Simulation summary

Hg substituting for Ga (site 7 of 7) in Ga7P4As3 (#8) (1 in 14) was studied in hybrid DFT (HSE06), where its calculated widest gap near the Fermi level equals 1.571 eV and its calculated gap between filled and empty levels equals 0.000 eV. Within r2SCAN+SOC, a (100)-oriented surface of palladium platinum germanide PdPtGe (#119) (9.9 Å film) is found to have a density of states within about 0.2 eV of the Fermi level of 0.426 states/eV per atom. A neutral Zn vacancy (site 5 of 8) in Zn8STe7 (R3m) (48-atom cell) was studied in hybrid DFT (HSE06) (remark: doubtful: the run may have ended in a false, metastable or unconverged electronic or spin state), where its calculated widest gap near the Fermi level equals 0.800 eV and its calculated gap between filled and empty levels equals 0.000 eV. Within PET-OMat-S (machine-learned potential), intermetallic Sc2Co3Ga (#194) is found to have an elastic constant C44 of 30.04 GPa, a Poisson's ratio (Hill average) of 0.348, a longitudinal speed of sound in a polycrystal of 5.276 km/s, a transverse speed of sound in a polycrystal of 2.544 km/s and an elastic Debye temperature of 351.1 K. Ca substituting for Mg (5-fold site) in Mg3BN3 (P4/mmm) (1 in 24) was studied in DD-RSH-CAM, where its calculated widest gap near the Fermi level equals 1.865 eV and its calculated gap between filled and empty levels equals 1.865 eV. Within DFT (r2SCAN), the (101) surface of Ca5Ag4Zn (P4/mmm) (10.7 Å film) is found to have a density of states within about 0.2 eV of the Fermi level of 0.628 states/eV per atom. Ca substituting for Sr in strontium iron boride SrFeB (#129) (1 in 8) was studied in PBEsol+DMFT, where its largest lasting moment of a d shell in the paramagnet equals 0.562 μB and its largest instantaneous moment of a d shell equals 1.746 μB. Within MGGAC, a neutral Si vacancy (site 2 of 2) in zirconium titanium platinum silicide ZrTiPt2Si2 (#115) (48-atom cell) is found to have a calculated widest gap near the Fermi level of 0.483 eV and a calculated gap between filled and empty levels of 0.180 eV. rhombohedral CrCl3 (R-3) was studied in rev-vdW-DF2, where its net magnetic moment equals 0.75 μB per atom. Measurements on it find a saturation moment per atom of 0.72 μB (in a saturating field, magnetometry). Be substituting for Ge (10-fold site) in niobium germanide Nb5Ge3 (#69) (1 in 12) was studied in hybrid DFT (HSE06) (remark: doubtful: it includes the strain energy of another functional's geometry), where its substitution energy equals 1.38 eV. A (10-10)-oriented surface of intermetallic TaRu5 (#189) (16.4 Å film) was studied in SG4, where its density of states within about 0.2 eV of the Fermi level equals 1.071 states/eV per atom. YScSb2 (Pmmn) was studied in DFT (r2SCAN), where its lattice constant a equals 4.271 Å, its lattice constant b equals 6.073 Å, its lattice constant c equals 8.544 Å, its density equals 5.655 g/cm³, its mean distance to the nearest neighbour equals 2.973 Å and its shortest distance between two atoms equals 2.945 Å.